Calculated properties

tetragonal TiNb in I4/mmm, neutral Ti_Nb (site 2 of 2), 32 atoms per supercell
functional: DFT-r2SCAN
N(E) within ~0.4 eV of E_F: 1.529 states/eV per atom

triclinic Ga8Te2Se5S in P1, Cl_Te (site 2 of 2), site fraction 1/4
functional: HSE06+D3(BJ)
remark: doubtful
calculated largest E_g near the Fermi energy: 0.999 eV

orthorhombic CuBiSF2 in Cmcm, (110) surface plane, 7.3 Å slab
functional: DFT-HSE06
ionisation energy: 6.49 eV

tetragonal MgZrPd2 in P4/mmm, neutral Pd_Mg, 32 atoms per supercell
functional: DFT-r2SCAN
average displacement of first-nearest-neighbor atoms away from the defect site: 0.063 Å
largest atomic shift in the host crystal: 0.245 Å

tetragonal Ba5AuAg4 in P4/mmm, neutral Ba_Au, 40 atoms per supercell
functional: DFT-PBEsol
N(E) within ~0.4 eV of E_F: 0.798 states/eV per atom

ScAu8Ag2, thin (100)-oriented layer, thickness ≈ 14 Å, indices referred to the ordered cell, Zn substituted for the outermost Ag
functional: DFT-r2SCAN
work function φ: 4.37 eV

monoclinic Y4Co4Ga in C2/m, (010) surface plane, 4.0 Å slab
functional: MACE-MPA-0 (machine-learned potential)
specific surface energy: 1.09 J/m²

cubic Fe11Si5 in Pm-3m, Co_Fe (next to 3 Fe and 5 Si), site fraction 1/22
functional: DFT-PBEsol
cell length a: 5.504 Å
average bond length at the dopant site (8 nearest neighbors): 2.390 Å
relative change in mean atomic volume: 0.123 %

monoclinic Cd3Zn3Te3SSe2 in Cm
functional: DFT-PBEsol
Debye temperature Θ_D from the average sound velocity: 206.2 K
directionally averaged hole effective mass (harmonic mean): 0.159 m₀

YNiBi in I-4m2, neutral Y-on-Bi antisite, under +2% of biaxial strain in the (001) plane, 24-atom cell
functional: DFT-PBEsol
remark: doubtful: the moment doesn't fit the electron count, so bands are partly filled on this k-mesh
total spin moment per cell: 0.660 μB
maximum local spin moment: 0.117 μB

monoclinic NiSn6Bi in C2/m
functional: SevenNet-l3i5 (machine-learned potential)
compression modulus: 37 GPa

double perovskite Pb2CoTeO6 in C2/m
functional: r²SCAN+rVV10
maximum local spin moment: 2.629 μB
measured: Pb2CoTeO6 (P21/c): ordered moment 2.43 μB (for Co, at 5 K, by neutron diffraction, on a powder)

monoclinic WSi2O6 in C2/c
functional: DFT-r2SCAN
volume per atom: 11.3 A^3/atom

hexagonal HfPdNiAl in P63mc
functional: MS-B86bl
N(E) within ~0.4 eV of E_F: 0.529 states/eV per atom

orthorhombic In3Ga2AlAs6 in Pmm2, Si_Ga, site fraction 1/4
functional: DFT-HSE06
remark: doubtful: the cell isn't fully relaxed
calculated largest E_g near the Fermi energy: 0.637 eV
calculated E_LUMO − E_HOMO: 0.000 eV

orthorhombic Mg2SbAs3 in Cmc21
functional: DFT-HSE06
threshold energy for strong absorption (10 per micrometer): 1.740 eV
power reflection coefficient at 589 nm: 34.18 %
589 nm refractive index: 3.403
extinction coefficient at 589 nm: 1.138
193 nm refractive index: 1.675
extinction coefficient at 193 nm: 2.349